- MgCs2Br3Cl [Immm]: r2SCAN+rVV10 formation energy from the elements -2.0 eV/atom
- Mg3In2S6 [P3m1]: r2SCAN+rVV10 formation energy from the elements -1.2 eV/atom
- C13H17N3O (aminopyrine) [P21]: r2SCAN+rVV10 formation energy from the elements -0.1 eV/atom
- In3AuCa2 [Pmm2]: r²SCAN formation energy from the elements -0.6 eV/atom
- Al4Y5 [P21/c]: r²SCAN formation energy from the elements -0.4 eV/atom
- Ga2Ni4ZrSc [P-6m2]: r²SCAN formation energy from the elements -0.6 eV/atom
- Sn3ZnSr3 [C2/m]: r²SCAN formation energy from the elements -0.7 eV/atom
- CoSc2 [I4/mcm]: r²SCAN formation energy from the elements -0.1 eV/atom [observed: formation enthalpy -80.09 kJ/mol (powder, direct synthesis calorimetry)]
- Ga2Mg2Ca [C2/m]: r²SCAN formation energy from the elements -0.3 eV/atom
- Sc4Ir3 [R-3m]: r²SCAN formation energy from the elements -1.0 eV/atom
- Nb4Hf2C3S3 [C2/c]: r²SCAN formation energy from the elements -1.1 eV/atom
- Ga3ZnMg3 [C2/m]: r²SCAN formation energy from the elements -0.1 eV/atom
- TaPd7 [I4/mmm]: r²SCAN formation energy from the elements -0.3 eV/atom
- La3Zn3Sn2 [Cmcm]: r²SCAN formation energy from the elements -0.6 eV/atom
- TaSb2 [I4/mcm]: r²SCAN formation energy from the elements -0.1 eV/atom
- Ca5Bi6O8Cl12 [Immm]: r²SCAN formation energy from the elements -2.1 eV/atom
- K6Tl3Cl14 [P3]: r2SCAN+rVV10 formation energy from the elements -1.7 eV/atom
- Co5Sr2B4 [Fmmm]: r²SCAN formation energy from the elements -0.1 eV/atom
- C13H21NO4S [C2]: r2SCAN+rVV10 formation energy from the elements -0.3 eV/atom
- PtNb4Ta5 [P4/mmm]: r²SCAN formation energy from the elements -0.1 eV/atom
- BaPt2ZnIn [I-4m2]: r²SCAN formation energy from the elements -0.7 eV/atom
- Tc2YBa3O9 [P63/mmc]: r²SCAN formation energy from the elements -2.7 eV/atom
- Rh2Zr2Hf3 [C2/m]: r²SCAN formation energy from the elements -0.5 eV/atom
- Ni2P2Se3S3 [P1]: r2SCAN+rVV10 formation energy from the elements -0.3 eV/atom
- CuIrZrMg [F-43m]: r²SCAN formation energy from the elements -0.5 eV/atom
- PaLi3S4 [P2/c]: r²SCAN formation energy from the elements -1.7 eV/atom
- Zn4Au2Ag3 [C2/m]: r²SCAN formation energy from the elements -0.1 eV/atom
- Mo2LaO6 [P21]: r2SCAN+U formation energy from the elements -2.5 eV/atom
- RbSO4F [P-1]: r²SCAN formation energy from the elements -1.4 eV/atom
- CrO5P [P-1]: r2SCAN+U+rVV10 formation energy from the elements -2.0 eV/atom
- Ba8Rh2N [C2/m]: r2SCAN+rVV10 formation energy from the elements -0.3 eV/atom
- PtPdBa2O6 [P-3m1]: r²SCAN formation energy from the elements -1.7 eV/atom